First-principles data

Ta2AsP in P-6m2, +3% uniaxial strain along [11-20] / SevenNet-0 (machine-learned potential) / average volume per atom: 16.9 Å^3/atom
In3AlP4 in Cm, -1.6% uniaxial strain along [001] / HSE06@PBE / calculated direct band gap: 1.815 eV [expt.: In3AlP4 (alloy, P63mc): band gap 2.05 eV (nanostructure, 300 K, cathodoluminescence)]
tetragonal calcium magnesium silicide in P4/nmm / DFT-PBEsol / formation energy: -0.43 eV atom⁻¹
rhombohedral GePb2C2 in R3m / PET-OMAD-S (machine-learned potential) / softest optical mode frequency at q = 0 (negative if unstable): 17.73 cm-1
Sn2GeC in P-4m2, at 6 GPa / DFT-PBE / average volume per atom: 21.0 Å^3/atom
tetragonal ruthenium cobalt nickel silicide RuCoNiSi6 in I4mm / DFT-r2SCAN / density of states within about 0.2 eV of the Fermi energy: 0.350 states/eV per atom
tetragonal zirconium iron bismuth telluride Zr2FeBiTe2 in P-4m2, +3% biaxial strain in the (001) plane / DFT-PBEsol / density of states within about 0.2 eV of the Fermi energy: 0.789 states/eV per atom / spin polarization P close to the Fermi level: -26.19 % / maximum local spin moment: 2.511 Bohr magnetons / direction-averaged in-plane stress σ_ip (positive for tension): 4.045 GPa
Zn2InGaO5 in P63/mmc, +4.5% biaxial strain in the (0001) plane / DFT-PBE / average volume per atom: 12.9 Å^3/atom
rutile TiO2 in P42/mnm, -1% uniaxial strain along [100] / DFT-HSE06 / calculated direct band gap: 3.404 eV [expt.: unstrained TiO2 (rutile, P42/mnm): smallest direct gap 3.2 eV]
monoclinic ordered GeS0.75Se1.25 in C2, +2% biaxial strain in the (001) plane, other dimensions held / DFT-PBE / average nearest-neighbour interatomic distance: 2.325 Å / shortest Ge nearest-neighbour distance: 2.266 Å / longest Ge–X distance (X = first-shell neighbor): 2.405 Å
hexagonal palladium monoxide in P63mc / TPSS (remark: doubtful: it includes the strain energy of another functional's geometry) / energy per atom referenced to the P42/mmc structure: 483.1 meV atom⁻¹
ordered InSe0.5S0.5, atomically thin sheet, +4.8% uniaxial strain along a shortest lattice vector, other dimensions held / DFT-PBE (remark: doubtful) / conduction band minimum below the vacuum level: 4.87 eV
perovskite rubidium manganese trifluoride / TPSS / net magnetic moment μ: 0.00 Bohr magnetons per atom
tetragonal ordered Mg0.8Zn0.2O in I4/mmm / DFT-r2SCAN (remark: doubtful: it includes the strain energy of another functional's geometry) / formation energy: -2.74 eV atom⁻¹
tetragonal strontium zirconium tin oxide Sr2ZrSnO6 in I4/m / BLYP / formation energy: -2.91 eV atom⁻¹
monoclinic HfSSe in Pm / PBE+D3(BJ) / calculated direct band gap: 0.389 eV
Ba2SbTaO6 in P4/mmm / DFT-r2SCAN / average volume per atom: 15.1 Å^3/atom
rhombohedral PbSc2B2Se7 in R32 / DFT-PBE / formation energy: -0.63 eV atom⁻¹
AlHfN2F in P-6m2 / PET-MAD-S 1.6 (machine-learned potential) / average volume per atom: 11.3 Å^3/atom
tetragonal cesium manganese phosphide CsMn2P2 in I4/mmm, -1.6% biaxial strain in the (001) plane / MACE-MPA-0 (machine-learned potential) / average volume per atom: 21.0 Å^3/atom [expt.: unstrained CsMn2P2 (I4/mmm): volume 23.87 Å³/atom (diffraction)]
tetragonal strontium hafnium niobium oxide Sr2HfNbO6 in P4/mmm / DFT-PBE / average volume per atom: 13.9 Å^3/atom
trigonal CdCu3S2Se2 in P3m1, at 8 GPa / MACE-MPA-0 (machine-learned potential) / K_0: 97 GPa
rhombohedral gallium(III) phosphide in R-3m / DFT-PBEsol / K_0: 78 GPa [expt.: GaP (zincblende, F-43m): bulk modulus 87.4 GPa (EXAFS)]
tetragonal vanadium mononitride in I4/mmm / PET-OMat-S (machine-learned potential) / ω_max(Γ) of the simulation cell: 536.3 cm-1
indium(I) iodide, atomically thin sheet / DFT-r2SCAN / calculated bandgap energy: 2.61 eV
hexagonal Hf7V intermetallic in P-6m2 / PET-OMat-S (machine-learned potential) / formation energy: 0.10 eV atom⁻¹
tetragonal vanadium iron nitride VFe3N in P4/mmm, -1.5% biaxial strain in the (110) plane / DFT (LDA) (remark: doubtful) / average volume per atom: 9.7 Å^3/atom
orthorhombic cadmium scandium sulfide CdSc2S4 in Ama2 / DFT (LDA) / average volume per atom: 21.2 Å^3/atom
rhombohedral arsenic(III) iodide in R-3, at 1.5 GPa / PBE0 / calculated direct band gap: 3.239 eV
cubic lutetium zinc sulfide Lu2ZnS4 in Fd-3m / HSE06@PBE / calculated bandgap energy: 1.74 eV [expt.: Lu2ZnS4 (olivine type, Pnma): band gap 3.7 eV]
rhombohedral SbGaS3 in R3c, at 0.5 GPa / PET-OMAD-S (machine-learned potential) / average volume per atom: 21.4 Å^3/atom
hexagonal ordered Ge1.5Si1.5N4 in P-6, +3% uniaxial strain along [0001] / PBE+D3(BJ) / electron effective mass m*: 0.40 m0